| Crystal | Symmetry | Case | Theory | Remark | Result | experimental value |
|---|---|---|---|---|---|---|
| iron mononitride (FeN) | I4/mmm, #139 | - | optB86b-vdW | - | density of electronic states g(E) within roughly 0.4 eV on either side of the Fermi level 1.187 states/eV per atom; maximum atom-resolved spin moment 2.000 μ_B | - |
| CdI2-type ferrous bromide | - | up-up-down spin configuration | DFT-LDA | - | density of electronic states g(E) within roughly 0.4 eV on either side of the Fermi level 1.175 states/eV per atom; spin polarisation in the vicinity of the Fermi level -23.38 %; maximum atom-resolved spin moment 3.264 μ_B; energy referenced to the calculation started from parallel spins 97.73 meV per Fe atom | FeBr2 (P-3m1): ordered moment = 4.2 μB (for Fe, 4.2 K) |
| Ta5Si3 | I4/mcm | on the lattice of Pu5Si3 | LDA (VWN) | - | density of electronic states g(E) within roughly 0.4 eV on either side of the Fermi level 0.663 states/eV per atom | - |
| neptunium disilicide (NpSi2) | C2/c, #15 | +3% (010) biaxial strain | rVV10 | - | density of electronic states g(E) within roughly 0.4 eV on either side of the Fermi level 1.477 states/eV per atom; maximum atom-resolved spin moment 3.371 μ_B | - |
| BiSb3Se6 | C2/c, #15 | - | r2SCAN meta-GGA | - | density of electronic states g(E) within roughly 0.4 eV on either side of the Fermi level 0.393 states/eV per atom | - |
| Mo3RuIrPt | Amm2, #38 | at a pressure of 8 GPa | r2SCAN meta-GGA | - | density of electronic states g(E) within roughly 0.4 eV on either side of the Fermi level 0.733 states/eV per atom | - |
| Nb2Ni | Fmmm, #69 | chemically ordered, Fmm2 | r2SCAN meta-GGA | - | density of electronic states g(E) within roughly 0.4 eV on either side of the Fermi level 0.834 states/eV per atom; energy relative to the Fmmm ordering -0.003 meV per atom | - |
| Sc2HfNiCu2Al3 | Cm, #8 | - | DFT (PBEsol) | - | density of electronic states g(E) within roughly 0.4 eV on either side of the Fermi level 0.525 states/eV per atom; energy relative to the Amm2 ordering -3.541 meV per atom | - |
| Mg4La4BiSb3O2 | Amm2, #38 | - | r2SCAN+D3(BJ)-ATM | - | density of electronic states g(E) within roughly 0.4 eV on either side of the Fermi level 0.434 states/eV per atom | - |
| Al4Ti3C6 | R-3m, #166 | lattice parameters set to Al4Zr3C6 values | DFT (PBEsol) | - | density of electronic states g(E) within roughly 0.4 eV on either side of the Fermi level 0.196 states/eV per atom | - |
| FeBiO4 | I41/a | at 3 GPa | DFT (PBEsol) | - | density of electronic states g(E) within roughly 0.4 eV on either side of the Fermi level 0.414 states/eV per atom; spin polarisation in the vicinity of the Fermi level 52.71 %; maximum atom-resolved spin moment 2.166 μ_B | - |
| Zr4NiGa | P4/mcc | at 6 GPa | DFT-LDA | - | density of electronic states g(E) within roughly 0.4 eV on either side of the Fermi level 1.207 states/eV per atom | - |
| Mg3WAu12 | P4/mmm, #123 | - | TPSS | - | density of electronic states g(E) within roughly 0.4 eV on either side of the Fermi level 0.578 states/eV per atom | - |
| Zr5Se6Te4 | P-3m1 | +0.5% biaxial strain in the (0001) plane | rVV10 | - | density of electronic states g(E) within roughly 0.4 eV on either side of the Fermi level 0.300 states/eV per atom; strain-induced change in total energy 0.476 meV per atom; mean in-plane stress σ_∥ (positive = tensile) 0.471 GPa | - |
| Ca3FeNb2O9 | P-3m1 | - | MS-B86bl | - | density of electronic states g(E) within roughly 0.4 eV on either side of the Fermi level 0.147 states/eV per atom; spin polarisation in the vicinity of the Fermi level -95.92 %; maximum atom-resolved spin moment 3.811 μ_B | - |
| V10Ru | C2/m, #12 | +2% (001) biaxial strain | r2SCAN meta-GGA | - | density of electronic states g(E) within roughly 0.4 eV on either side of the Fermi level 1.231 states/eV per atom; strain-induced change in total energy 4.599 meV per atom; mean in-plane stress σ_∥ (positive = tensile) 2.841 GPa | - |
| Sr3Fe2O4Br2 | I4/mmm | - | r2SCAN+rVV10 | - | density of electronic states g(E) within roughly 0.4 eV on either side of the Fermi level 0.229 states/eV per atom; spin polarisation in the vicinity of the Fermi level -68.84 %; maximum atom-resolved spin moment 3.474 μ_B | - |
| HfFe6Ge6 | P6/mmm | -0.8% biaxial strain in the (10-10) plane | DFT (PBEsol) | - | density of electronic states g(E) within roughly 0.4 eV on either side of the Fermi level 0.971 states/eV per atom; spin polarisation in the vicinity of the Fermi level -41.16 %; maximum atom-resolved spin moment 1.320 μ_B; mean in-plane stress σ_∥ (positive = tensile) -2.889 GPa | unstrained HfFe6Ge6 (P6/mmm): ordered moment = 1.9 μB (for Fe, powder neutron diffraction at low temperature) |
| Ti2MoWAg6Al6 | Fmmm, #69 | - | DFT (PBEsol) | - | density of electronic states g(E) within roughly 0.4 eV on either side of the Fermi level 0.702 states/eV per atom | - |
| indium(I) selenide (In2Se) | Pnnm, #58 | at a pressure of 4 GPa | r2SCAN meta-GGA | - | density of electronic states g(E) within roughly 0.4 eV on either side of the Fermi level 0.276 states/eV per atom | - |
| Ga2Al6N4Sb3As | Cm, #8 | - | optB88-vdW | - | density of electronic states g(E) within roughly 0.4 eV on either side of the Fermi level 0.216 states/eV per atom | - |
| Ni8As2P | C2/m | -0.8% biaxial strain in the (001) plane | r2SCAN meta-GGA | - | density of electronic states g(E) within roughly 0.4 eV on either side of the Fermi level 0.538 states/eV per atom; strain-induced change in total energy 1.090 meV per atom; mean in-plane stress σ_∥ (positive = tensile) -1.952 GPa | - |
| Ta3ReS8 | P-6m2 | +1.5% biaxial strain in the (0001) plane | r2SCAN+D3(BJ) | - | density of electronic states g(E) within roughly 0.4 eV on either side of the Fermi level 0.579 states/eV per atom; strain-induced change in total energy 7.132 meV per atom; mean in-plane stress σ_∥ (positive = tensile) 4.045 GPa | - |
| Mg4Hf4Cu3AgZn4 | P-43m, #215 | - | HSE06 hybrid DFT | doubtful | density of electronic states g(E) within roughly 0.4 eV on either side of the Fermi level 0.257 states/eV per atom | - |